First-principles data

the niobium titanium molybdenum sulfide NbTiMoS₆ [P3m1, trigonal] (+2% biaxial strain in (0001), no Poisson relaxation) was studied in r2SCAN+D3(BJ) (remark: doubtful: the average over energy may be far from the value at the Fermi level itself, and can even change the other way), where its density of states within about 0.2 eV of the Fermi level equals 0.482 states/eV per atom. the yttrium gallium oxide Y₃GaO [Pm3̄m, cubic] was studied in TM, where its energy of formation equals -1.51 eV per atom. In experiments on unstrained Ta2O5 (Amm2), the band gap is 4.0 eV (powder, diffuse reflectance). Within GW (G0W0@HSE06), Ta2O5 [C2/m] (+2.4% uniaxial strain along [001]) is found to have a calculated band gap of 5.61 eV. Within HSE, Au1 Ca2 Cl1 O2 [R3̄m, rhombohedral] (biaxially strained by -2% in the (0001) plane) is found to have a lattice constant a of 3.688 Å, a lattice constant c of 28.33 Å, a density of 5.144 g/cm³, a mean distance to the nearest neighbour of 2.242 Å, a shortest distance from Ca to its first shell of neighbours of 2.219 Å and a longest distance from Ca to its first shell of neighbours of 2.219 Å. C6 F1 I2 N3 O6 [C2, monoclinic] (under 1 GPa) was studied in rVV10 (remark: doubtful), where its mean electron mass equals 4.16 electron masses. the chromium cobalt sulfide CrCo₃S₄ [P4̄3m, cubic] was studied in r²SCAN, where its energy of formation equals -0.44 eV per atom. Si1 Sn1 [P6₃mc, hexagonal] (biaxially strained by +1% in the (0001) plane) was studied in r²SCAN, where its volume equals 27.6 Å³ per atom. orthorhombic BeSiN₂ [Pna2₁, orthorhombic] was studied in GGA-PBEsol (remark: without LO-TO splitting), where its top optical phonon equals 929 cm⁻¹.